formula & space group & system & lab value & functional & remark & result \\
\hline
intermetallic Sr$_2$LiAuIn$_4$ & Amm2 & - & - & PBEsol & - & computed bandgap energy 0.00 eV \\
SnGe & Amm2 & -1% uniaxial strain along [100] & - & PET-OMAD-S (machine-learned potential) & - & volume per atom 22.7 Å3/atom \\
Zr3Co3Zn2Hg & Amm2 & -1.5% biaxial strain in the (001) plane & - & r²SCAN & doubtful & volume per atom 15.9 Å3/atom \\
orthorhombic FeSi$_2$ & - & - & - & HSE06 & - & longest Fe–X distance (X = first-shell neighbor) 2.413 Å \\
zinc actinium oxide (ZnAc$_2$O$_4$) & I4/mmm & +1% biaxial strain in the (001) plane & - & r²SCANh & - & computed minimum direct band gap 4.279 eV \\
Cd$_4$HgSeTe$_4$ & I4mm & - & - & PBEsol & - & density of states within about 0.2 eV of the Fermi energy 0.419 states/eV per atom \\
intermetallic Ru$_2$Ni & Cmcm & - & - & r²SCAN & - & density of states within about 0.2 eV of the Fermi energy 1.065 states/eV per atom; polycrystalline shear modulus in the Voigt-Reuss-Hill approximation 144.6 GPa; Young's modulus E in the Hill approximation 372.7 GPa; Poisson's ratio (Voigt–Reuss–Hill average) 0.289; v$_L$ (polycrystal) 6.516 km/s; aggregate shear-wave velocity V$_S$ 3.550 km/s \\
copper silver iridium bromide (CuAgIrBr$_6$) & R3 & +2.4% biaxial strain in the (0001) plane & - & r²SCAN+D3(BJ) & - & lattice parameter a 6.776 Å; c lattice constant 17.46 Å; density 6.050 g/cm^3; mean nearest-neighbor separation 2.549 Å; distance from copper to the closest atom in its first coordination shell 2.642 Å; longest Cu–X distance (X = first-shell neighbor) 2.676 Å \\
AuSnSb & P-43m & - & - & optPBE-vdW & doubtful & density of states within about 0.4 eV of the Fermi energy 0.377 states/eV per atom; energy difference ΔE with respect to the F$\bar{4}$3m ordered configuration 8.270 meV per atom \\
strontium tin sulfide (SrSnS$_3$) & Cmcm & - & - & AM05 & - & computed minimum direct band gap 0.165 eV \\
titanium selenide (TiSe$_2$) & Pa$\bar{3}$ & - & TiSe2 (P-3m1): volume 21.80 Å³/atom (diffraction) & rev-vdW-DF2 & - & volume per atom 20.8 Å3/atom \\
C$_{12}$H$_{10}$Cl$_2$HgN$_2$O$_4$ & P$\bar{1}$ & -4.5% biaxial strain in the (001) plane & - & r²SCAN+D3(BJ) & doubtful & directional harmonic mean hole mass ⟨1/m$_h$*⟩⁻¹ 1.839 m_0 \\